First-principles data

When Bi2GaIn6 (C2/m, #12) is calculated with DFT (r2SCAN), the ΔH_f is 0.1 eV per atom.
We ran SevenNet-0 (machine-learned potential) on AlScBa3O6 (Cmcm, #63) and found that its ΔH_f is -3.0 eV per atom.
We ran r2SCAN+rVV10 on NiMnS4 (C2/m, #12) (remark: doubtful: it includes the strain energy of another functional's geometry) and found that its ΔH_f is -0.6 eV per atom.
We ran DFT (r2SCAN) on Tl3Sb2AsTe6 (C2/m, #12) and found that its ΔH_f is -0.2 eV per atom.
When RbKCs2Se6 (Cm, #8) is calculated with PET-OMAD-S (machine-learned potential), the ΔH_f is -0.8 eV per atom.
When Fe8S4Te3Se (I4mm, #107) is calculated with r2SCAN+D3(BJ), the ΔH_f is -0.1 eV per atom.
When Al2V3C (P4_132, #213) is calculated with hybrid DFT (HSE06) (remark: doubtful: it includes the strain energy of another functional's geometry), the ΔH_f is -0.5 eV per atom.
When ZnMg4STe2Se2 (P1, #1) is calculated with SevenNet-l3i5 (machine-learned potential), the ΔH_f is -1.0 eV per atom.
When InAgTe2 (P3m1, #156) is calculated with DFT-LDA (remark: doubtful: it includes the strain energy of another functional's geometry), the ΔH_f is -0.1 eV per atom. In the lab, InAgTe2 (I-42d) shows a formation enthalpy of -115.1 kJ/mol (powder, 298 K, solid-state EMF at 420-489 K).
We ran DFT (r2SCAN) on Zr4V3Fe3W2 (R-3m) and found that its ΔH_f is -0.1 eV per atom.
We ran BEEF-vdW on SnGe3Si9C (Cm, #8) (remark: doubtful: it includes the strain energy of another functional's geometry) and found that its ΔH_f is 0.2 eV per atom.
When Rb2GeClIBr2 (Immm, #71) is calculated with hybrid DFT (HSE06), the ΔH_f is -1.3 eV per atom.
We ran SevenNet-l3i5 (machine-learned potential) on Sr2OSe (Cmcm) and found that its ΔH_f is -2.3 eV per atom.
When Cu3Ti3S8 (R-3m, #166) is calculated with DFT-LDA, the ΔH_f is -1.1 eV per atom.
When Au2Zr (I4/mmm, #139) is calculated with MACE-MPA-0 (machine-learned potential), the ΔH_f is -0.6 eV per atom.
When ZrSr2O4 (Pbam, #55) is calculated with DFT (PBEsol), the ΔH_f is -3.2 eV per atom.